Simulation summary

When orthorhombic LaCo₂SbAs [Fmm2, orthorhombic] is calculated with HSE12s (remark: doubtful: it relaxed to a cell whose proportions differ from the given one's by over 8%), the volume is 21.2 A^3/atom.
When tetragonal NbMoIr₂Al₄ [P-4m2, tetragonal] is calculated with PET-OMat-S (machine-learned potential), the volume is 15.3 A^3/atom.
When cubic MgScCu₂ [Fm-3m, cubic] (biaxial ε_∥ = +1%, (111) plane) is calculated with HSE, the volume is 16.7 A^3/atom.
We ran WC on monoclinic Mg₄Pt₃AuGa₂ [C2, monoclinic] and found that its volume is 17.8 A^3/atom.
We ran HSE on rhombohedral Ta₂W₃Ti₂ [R-3m, rhombohedral] and found that its volume is 16.5 A^3/atom.
When Li2ThGeSeS3 [Pm] is calculated with HSE, the volume is 22.1 A^3/atom.
When trigonal SrZn₂F₆ [P-31m, trigonal] is calculated with r²SCAN, the volume is 14.1 A^3/atom.
We ran r²SCAN on MgZn4Te5 [R-3m] and found that its volume is 24.1 A^3/atom.
We ran HSE on rhombohedral NiPtCl₆ [R-3, rhombohedral] and found that its volume is 21.0 A^3/atom.
When monoclinic Ga₂Al₂Te₅Se [Cm, monoclinic] is calculated with rVV10, the volume is 29.2 A^3/atom.
We ran GGA-PBEsol on monoclinic Tl₂ZrCl₄IBr [Cm, monoclinic] (biaxial ε_∥ = +4.5%, (001) plane) and found that its volume is 32.0 A^3/atom.
We ran r²SCAN on Cu2GaAlS4 [I-4] and found that its volume is 18.5 A^3/atom.
We ran r²SCAN on monoclinic K₃BAs₂ [C2/c, monoclinic] and found that its volume is 31.1 A^3/atom.
Experiment gives ZnTe (P63mc) a volume of 27.59 Å³/atom (diffraction). We ran PET-OMat-S (machine-learned potential) on wurtzite ZnTe [P63mc] and found that its volume is 29.6 A^3/atom.
We ran GGA-PBEsol on hexagonal WTaCu₂ [P-6m2, hexagonal] and found that its volume is 14.4 A^3/atom.
When orthorhombic Ge₂Si [Imm2, orthorhombic] (ε_[001] = -1.5%, uniaxial) is calculated with Tersoff (force field), the volume is 21.6 A^3/atom.
When tetragonal Zr₄RhGe [I422, tetragonal] is calculated with r²SCAN, the volume is 19.8 A^3/atom.
When TiAu (Pm-3m) is measured, the volume is 17.23 Å³/atom (diffraction). We ran HSE on B19 TiAu [Pmma] and found that its volume is 16.9 A^3/atom.
When trigonal YCu₂P₂ [P-3m1, trigonal] is calculated with GGA-PBEsol, the volume is 16.3 A^3/atom.
We ran r²SCAN on triclinic ordered PtI₀.₅Br₁.₅ [P1, triclinic] and found that its volume is 30.6 A^3/atom.
When tetragonal MgVGe [P4/nmm, tetragonal] is calculated with DFT-LDA, the volume is 15.9 A^3/atom.
We ran GGA-PBEsol on trigonal BaMgO₂ [P3₁21, trigonal] and found that its volume is 16.7 A^3/atom.
In the lab, TiIr3 (Pm-3m) shows a volume of 14.21 Å³/atom (diffraction). When L12 TiIr3 [Pm-3m] is calculated with HSEsol, the volume is 13.8 A^3/atom.
When monoclinic Na₂Sc₂S₃Te [C2, monoclinic] is calculated with r²SCAN (remark: doubtful: it relaxed to a cell whose proportions differ from the given one's by over 8%), the volume is 28.4 A^3/atom.